First-principles data

rVV10 run on C20H17N3O3 in P1 finished: calculated VBM–CBM gap = 2.7 eV
DD-RSH-CAM run on CsRb2Ag3As2 in R-3m, -1.5% (0001) biaxial strain finished: calculated VBM–CBM gap = 2.2 eV
HSE06 run on Cu6BiSn in P-6m2 finished: calculated VBM–CBM gap = 0.0 eV
r2SCAN run on Ag4Zn3 in I4/mmm finished: calculated VBM–CBM gap = 0.0 eV
PBEsol run on ScCrMo4 in C2/m finished: calculated VBM–CBM gap = 0.0 eV
HLE16 run on Sn2ZnO3 in P21/m finished: calculated VBM–CBM gap = 1.7 eV
HSE06 run on AuCu3-type UAl3, [001] axis strained uniaxially by +2.25% (remark: not the ground state) finished: calculated VBM–CBM gap = 0.0 eV; vs experiment: unstrained UAl3 (Pm-3m): band gap 0 eV (a metal, no gap)
PBEsol run on YZnAl in P63/mmc, -3.6% biaxial strain in the (0001) plane finished: calculated VBM–CBM gap = 0.0 eV
M06-SX run on beta-MoSi2 finished: calculated VBM–CBM gap = 0.8 eV
PBEsol run on Mn2Sn in P-62m, ferromagnetic finished: calculated VBM–CBM gap = 0.0 eV
HSE06+D3 run on fcc Ar in Fm-3m, at 6 gigapascals finished: calculated VBM–CBM gap = 11.1 eV; vs experiment: Ar (solid, Fm-3m) at ambient pressure: band gap 14.16 eV (4.2 K, exciton absorption series limit)
AM05 run on Cs3Rb2AuSbAs in R3m finished: calculated VBM–CBM gap = 0.7 eV